Calculated properties

With r2SCAN+rVV10, we obtain for Bi3OTe3 (space group P63/m) a density of 7.51 g/cm³, an energy above competing phases of 133 meV/atom, a cohesive energy of 2.96 eV/atom and a states at Fermi level of 0.17 per eV per atom.
With r2SCAN meta-GGA, we obtain for NaY2Te3 (space group Immm) a shear modulus of 28 GPa and a Young's modulus of 70 GPa.
With r2SCAN meta-GGA, we obtain for Ti2InN MAX phase a phonon-limited resistivity at 300 K along the best direction of 32.76 μΩ cm.
Calculations on La4SiO2 (space group Cmcm) with r2SCAN+rVV10 yield a density of 6.51 g/cm³, an energy above competing phases of 57 meV/atom, a cohesive energy of 5.90 eV/atom and a states at Fermi level of 0.43 per eV per atom.
Calculations on SrNiO3 (space group P63mc) with r2SCAN meta-GGA yield a formation energy of -1.9 eV per atom.
Calculations on Y3CSe2 (space group P-3m1) with rev-vdW-DF2 yield a density of 5.73 g/cm³, an energy above competing phases of 40 meV/atom and a states at Fermi level of 0.28 per eV per atom.
Calculations on BeGeAs2 (space group I-42d) with r2SCAN+rVV10 yield a density of 4.91 g/cm³, an energy above competing phases of -66 meV/atom and a cohesive energy of 3.76 eV/atom.
Calculations on Cu2ZnIn2S5 (space group Cm) with derived from AMSET without the carriers' screening of phonons (r2SCAN's bands fitted to HSE06's, with spin-orbit coupling), and from the phonons' Boltzmann equation (r2SCAN) yield a peak figure of merit with electrons at 600 K for the lattice scaled from 300 K of 0.095.
With Boltzmann equation in r2SCAN+U, we obtain for SnVO4 (space group Cmmm) (remark: without scattering by spins) a ratio of the best direction's lattice thermal conductivity to the worst's at 300 K by the Boltzmann equation in r2SCAN+U of 1.73, a lattice thermal conductivity in its worst direction at 300 K by the Boltzmann equation in r2SCAN+U of 16.27 W/(m K) and a mean lattice thermal conductivity at 300 K by the Boltzmann equation in r2SCAN+U of 22.31 W/(m K).
With r2SCAN meta-GGA, we obtain for CaCe2ThN4 (space group Cmmm) (remark: the magnetic order is undecided) a largest atomic moment of 0.71 μB, a magnetisation of 0.15 T, a size of the spin polarisation at Fermi level of 77 % and a lead of parallel spins over the best other order of 0.0 meV per magnetic atom.
With r2SCAN meta-GGA, we obtain for ZrCr2 (space group Cmcm) a shear modulus of 47 GPa and a Young's modulus of 118 GPa.
Calculations on SrThN2 (space group R-3m) with r2SCANh yield a magnetic moment of 0.0 μB per atom.
Calculations on KLaI4 (space group P2/m) with r2SCAN+rVV10, harmonic yield a lowest optical phonon at Γ (negative if imaginary) by r2SCAN of 18 cm⁻¹, a highest phonon at Γ without the LO shift by r2SCAN of 157 cm⁻¹, a lowest phonon among the waves that double the cell (negative if imaginary) by r2SCAN of -6 cm⁻¹ and a top of the phonon spectrum by r2SCAN of 174 cm⁻¹.
Calculations on alpha-GeS (scheme: MBD-FI, parts: layers) with HSE06+MBD-FI (on r2SCAN+D4's structures) yield an exfoliation energy in HSE06+MBD-FI of 28.8 meV/Å².
With r2SCAN+U, we obtain for Ag2CdO4 (space group I41/amd) a formation energy of -0.4 eV per atom.
Calculations on Hf2Ti3N4 (space group P-3m1) with the Boltzmann equation for a metal (r2SCAN, scaled by Ziman's formula, with PBEsol's spin-orbit correction) yield a phonon-limited resistivity at 77 K by Ziman's formula in r2SCAN, with any correction for spin-orbit coupling of 3.42 μΩ cm.
Measurements on LaScO3 (Pnma) find a refractive index of 2.15 (film, ellipsometry at 400 nm). Calculations on orthorhombic perovskite LaScO3 (wavelength: 589) with HSE06 with independent particles, at long wavelengths yield a long-wave refractive index by independent particles on HSE06's bands of 2.01 and a long-wave birefringence by independent particles on HSE06's bands of 0.031.
With r2SCAN meta-GGA, we obtain for Nd2Ta3Si4 (space group P21/c) a shear modulus of 97 GPa and a Young's modulus of 239 GPa.
Calculations on NbTe3 (space group P21/m) with r2SCAN+rVV10 yield a calculated band gap of 0.0 eV.
Calculations on Tl2CeAg2S4 (space group C2/m) with HSE06 hybrid DFT yield a magnetic moment of 0.0 μB per atom.
Calculations on MnWO4 (space group P2/c) (temperature: 300, mass of: W, mass: 55.0) with Boltzmann equation in r2SCAN+U, with W's mass set to 55 yield a mean width of the phonons, as a share of their frequency, at 300 K by the Boltzmann equation in r2SCAN+U, with one element's mass changed of 1.95 %, a share of the lattice thermal conductivity that is tunnelling between modes at 300 K by the Boltzmann equation in r2SCAN+U, with one element's mass changed of 6.16 %, a share of the heat-carrying phonons' scattering that is by four-phonon collisions at 300 K by the Boltzmann equation in r2SCAN+U, with one element's mass changed of 6.0 % and a free path beyond which half of the heat is carried at 300 K by the Boltzmann equation in r2SCAN+U, with one element's mass changed of 15.2 nm.
Calculations on CaAu2O4 (space group I41/a) (start: r²SCAN) with G0W0 from r2SCAN yield a least direct gap by G0W0 from r2SCAN of 3.43 eV and an excess of the least direct gap over the band gap by G0W0 from r2SCAN of 0.03 eV.
Calculations on BaCuSn2 (space group Cmcm) with r2SCAN+rVV10 yield a redness a* less yellowness b* of -4.0.
When CdGeP2 (I-42d) is measured, the thermal conductivity is 0.11 W/(cm K) (polycrystal, 298.2 K, n-type, stoichiometric). With Boltzmann equation in r2SCAN+rVV10, we obtain for CdGeP2 chalcopyrite a share of the lattice thermal conductivity that is tunnelling between modes at 300 K by the Boltzmann equation in r2SCAN of 1.00 %, a ratio of the best direction's lattice thermal conductivity to the worst's at 300 K by the Boltzmann equation in r2SCAN of 1.03, a lattice thermal conductivity in its worst direction at 300 K by the Boltzmann equation in r2SCAN of 13.70 W/(m K), a mean width of the phonons, as a share of their frequency, at 300 K by the Boltzmann equation in r2SCAN of 0.67 % and a mean lattice thermal conductivity in r2SCAN with dispersion forces at 300 K of 14.0 W/(m K).
Calculations on Cu4MnTe4 (space group I-42m) with GGA-PBEsol yield a mean spin polarisation of a current that phonons alone scatter of 79 %, a largest spin polarisation along any direction of a current that phonons alone scatter of 80 %, a size of the mean spin polarisation of a current that phonons alone scatter of 79 % and a phonon-limited resistivity at 300 K along the best direction of 56.28 μΩ cm.
Calculations on Sc3Bi2Se (space group P-3m1) with r2SCAN meta-GGA yield a mean ε2 of the transitions between bands from 800 to 2500 nm of 16.0, a mean absorption of a small sphere in water from 700 to 1350 nm of 5.8 μm² per μm³ and a mean absorption of a small sphere in water from 400 to 700 nm of 14.3 μm² per μm³.
Calculations on ErNiSn (space group Pnma) with r2SCAN meta-GGA yield a shear modulus of 47 GPa and a Young's modulus of 123 GPa.
Calculations on NaCa2PrF8 (space group I4/mmm) with r2SCAN+rVV10 yield a volume of 14 Å³ per atom.
Calculations on Cu2AlBS4 (space group I-4) with r2SCAN+rVV10 yield a volume of 16 Å³ per atom.
With r2SCAN meta-GGA, we obtain for Ti3Sn2O10 (space group Cmm2) a density of 5.40 g/cm³, an energy above competing phases of 36 meV/atom and a cohesive energy of 5.97 eV/atom.
Calculations on SrLu2O4 (space group Cmcm) with PBE0 yield a calculated least direct gap of 5.59 eV, a calculated band gap with spin-orbit coupling of 5.45 eV, a density of 8.39 g/cm³ and an energy above competing phases of 33 meV/atom.
Calculations on Hg5Pb (space group Pmmn) with GGA-PBEsol yield a bulk modulus of 45 GPa.